DFT results

r²SCAN run on PdNiAu6 [I4/mmm], (100) surface, 6.0 Å film (remark: doubtful) finished: electron work function = 5.14 eV
r²SCAN run on α-quartz GeO2, nickel on the germanium site, 11.1% Ni substitution finished: net spin magnetization integrated over the cell = 4 μB, largest local spin magnetic moment μ_spin = 2.096 μB
HSE run on Fe5Si3 [I4/mcm] finished: density of states within about 0.4 eV of the Fermi energy = 0.231 states/eV per atom, spin polarization near the Fermi level = -22.02 %, largest local spin magnetic moment μ_spin = 2.346 μB [expt.: Fe5Si3 (D8_8 (Mn5Si3 type), P63/mcm): ordered moment 1.05 μB (for Fe, 0 K, 4d site)]
r²SCAN run on intermetallic Fe2Co2Ni5Au3 [Cm] finished: atomic volume = 12.7 Å³/atom
LDA run on 3R-GaSe, rhodium on the gallium site (site 1 of 2), on 1 of 14 sublattice sites finished: calculated highest occupied to lowest unoccupied eigenvalue gap = 0.061 eV
r²SCAN run on SrBeF4 [P21/c], Li substituting for Be, 1 in 8 finished: net spin magnetization integrated over the cell = 1 μB, largest local spin magnetic moment μ_spin = 0.530 μB
r²SCAN run on TiSbTe [Immm] finished: formation energy from the elements = -0.59 eV/atom
r2SCAN+SOC run on (0001)-oriented intermetallic Mg4PdAu2 surface [R-3m], slab thickness = 7.3 Å finished: surface formation energy = 0.88 J/m²
HSE run on PtNiCu6 [C2/m], (010) surface, 3.6 Å film finished: calculated band-gap energy = 0.00 eV
MS2 run on Sb4SiSe2S6 [R3m] finished: formation energy from the elements = -0.31 eV/atom
SevenNet-0 (machine-learned potential) run on indium gallium aluminum phosphide (InGa3Al2P6) [C222], neutral aluminum-on-gallium antisite defect (site 1 of 2), supercell size: 24 atoms, reference: pure elements finished: formation energy = -0.49 eV
BEEF-vdW run on intermetallic Ce2Ru2Al, thin film exposing the (010) face, ~10 Å thick, outermost Ce replaced by Lu (remark: doubtful: the cells may differ in a second way, such as a distortion that only some of them made, so their differences needn't come from the stated change) finished: density of states within about 0.2 eV of the Fermi energy = 1.109 states/eV per atom
r²SCAN run on intermetallic Pt3Al [I4/mcm], titanium on the aluminum site, on 1 of 8 sublattice sites finished: substitution energy E_sub = -0.85 eV
vdW-DF-cx run on BaNiO2, (100) film, about 14 Å thick finished: ionization potential (IP) = 2.92 eV
HISS run on MgAg5Ga6 [C2/m], (010) surface, 13.2 Å film finished: calculated band-gap energy = 0.00 eV
EV93 run on silver cobalt chloride (AgCoCl3) [Cmc21], two-dimensional structure, 1 ML (remark: not the ground state) finished: magnetization M = 0.60 μ_B/atom
optB88-vdW run on Hg2PoTe [P4/mmm], tin on the polonium site, on 1 of 8 sublattice sites finished: density of states within about 0.4 eV of the Fermi energy = 0.555 states/eV per atom
r²SCAN run on (11-20)-oriented SrAl2Ge2O8 surface [P-3], slab thickness = 8.0 Å finished: electron affinity (EA) = 3.70 eV
r2SCAN+D3(BJ) run on strontium bismuth oxide (SrBi2O4) [C2/m], arsenic on the oxygen site (site 3 of 4), on 1 of 16 sublattice sites finished: unit-cell edge length a = 19.75 angstrom, b-axis lattice constant = 4.321 angstrom, c-axis length = 6.366 angstrom, ⟨dNN⟩ at the dopant site = 2.581 angstrom, relative variation of the volume per atom = 8.048 %
LDA run on SnGeTe3 [P-31m], two-dimensional structure, 1 ML (remark: doubtful) finished: electron work function = 5.07 eV
GGA-PBEsol run on nickel chromium sulfide (NiCr2S4) [C2/m] finished: unit-cell edge length a = 11.85 angstrom, b-axis lattice constant = 3.330 angstrom, c-axis length = 5.755 angstrom, crystal density = 4.766 g/cm^3, mean nearest-neighbour distance = 2.305 angstrom, conventional-cell β = 116.7 ° [expt.: b = 3.407 Å (286 K, powder neutron diffraction, on the paper's own axes)]
optB88-vdW run on scandium tungsten oxide (Sc6WO12) [R-3], sodium on the scandium site, 8.33% Na substitution finished: net spin magnetization integrated over the cell = 2 μB, largest local spin magnetic moment μ_spin = 0.502 μB
GGA-PBEsol run on Ir2Rh [P-3m1], (0001) surface, 19.8 Å film finished: electron work function = 5.62 eV
TM run on intermetallic MnIr2Co [I-4m2] finished: magnetization M = 0.65 μ_B/atom